Simulation summary

cubic TiF<sub>2</sub> (Fm-3m, No. 225) was studied in GGA-PBE, where its largest spin moment on one atom equals 1.752 μB.
Within SCAN, LuNiSb (F-43m) (on the lattice of TiNiSb) is found to have a largest spin moment on one atom of 0.000 μB.
Within HSE06, hexagonal V<sub>2</sub>TiCN<sub>2</sub> (P-6m2, No. 187) (at the lattice parameters of TiW<sub>2</sub>CN<sub>2</sub>) is found to have a largest spin moment on one atom of 0.679 μB.
Within GGA-PBEsol, HfNiGe (F-43m) (on the lattice of TiNiGe) is found to have a largest spin moment on one atom of 0.000 μB.
Within vdW-DF-cx, cubic Cu<sub>3</sub>Ni (Pm-3m, No. 221) (at the lattice parameters of PtCu<sub>3</sub>) is found to have a largest spin moment on one atom of 0.000 μB.
K2CuBr4 (P4/mmm) was studied in LDA, where its largest spin moment on one atom equals 0.000 μB.
Within GGA-PBEsol, hexagonal VCsBr<sub>3</sub> (P6<sub>3</sub>/mmc, No. 194) (at the lattice parameters of CsCdBr<sub>3</sub>) is found to have a largest spin moment on one atom of 2.607 μB. Experiment gives unstrained VCsBr3 (P63/mmc) an ordered moment of 1.87 μB (for V, neutron diffraction).
cubic NiScSb (F-43m, No. 216) (at the lattice parameters of LuNiSb) was studied in LDA, where its largest spin moment on one atom equals 0.000 μB.
Within HSE06, KVF3 (Pm-3m) (on the lattice of KMgF3) is found to have a largest spin moment on one atom of 2.701 μB.
Within WC, cubic CoZrSb (F-43m, No. 216) (at the lattice parameters of TiCoSb) is found to have a largest spin moment on one atom of 0.000 μB.
cubic TiCl<sub>2</sub> (Fm-3m, No. 225) was studied in r2SCAN+rVV10, where its largest spin moment on one atom equals 1.715 μB.
Within LDA, MoAu3 (Fm-3m) (remark: not the ground state) is found to have a largest spin moment on one atom of 0.285 μB.